First-principles data

Boltzmann equation in r²SCAN run on rhombohedral MnTi3Se6 (space group R-3) (remark: without scattering by electrons or spins) finished: r2SCAN anisotropy ratio (max/min) of the lattice thermal conductivity κ_L at room temperature = 2.03, lattice thermal conductivity along the least conductive direction at room temperature (r2SCAN) = 1.53 W/mK, κ_l,avg (300 K, phonon BTE, r2SCAN) = 2.59 W/mK
r²SCAN run on monoclinic Sc4GeSe3 (space group C2/m) finished: magnetic moment per atom = 0.0 μB/atom
mBJ run on rhombohedral ScInSe2 (space group R-3m) finished: calculated minimum direct gap minus fundamental gap with the modified Becke–Johnson potential = 0.51 eV
r²SCAN with the gap of HSE06, with independent particles run on tetragonal Ba3In2O6 (space group I4/mmm) finished: max. principal RI (λ = 532 nm) = 2.12
r²SCAN run on cubic Zr6ZnSn (space group Pm-3) finished: magnetic moment per atom = 0.0 μB/atom
Boltzmann equation in r²SCAN+U run on 3R-copper(I) ferrite (remark: without scattering by spins) finished: r2SCAN+U Boltzmann-transport phonon thermal conductivity anisotropy factor (highest/lowest direction) at room temperature = 2.00, smallest principal value of the lattice thermal conductivity tensor at room temperature from the Boltzmann transport equation with r²SCAN+U = 16.96 W/mK, average lattice thermal conductivity at room temperature from the Boltzmann transport equation with r2SCAN+U = 22.60 W/mK, mean phonon thermal conductivity κ_ph at room temperature and 20 nm grain size calculated using r2SCAN with a Hubbard U correction = 6.79 W/mK [lab value: thermal conductivity 6 W/(m K) (304 K)]
r²SCAN+rVV10 run on BaLa2O4 (space group Pnma), (302) surface finished: E_surf = 1.0 J m⁻²
Boltzmann equation in the hybrid HSE06 run on cubic lanthanum(III) oxide (space group Ia-3) finished: relative coherence contribution to the lattice thermal conductivity at room temperature (BTE, HSE06) = 12.16 %, ratio of κ_L along the most conductive direction to that along the least conductive at room temperature (Boltzmann transport, HSE06) = 1.00, smallest eigenvalue of the HSE06 κ_l tensor at room temperature = 6.37 W/mK, mean relative phonon linewidth at room temperature (BTE, HSE06) = 2.44 %, mean phonon thermal conductivity at room temperature from Boltzmann transport with the HSE06 hybrid functional = 6.37 W/mK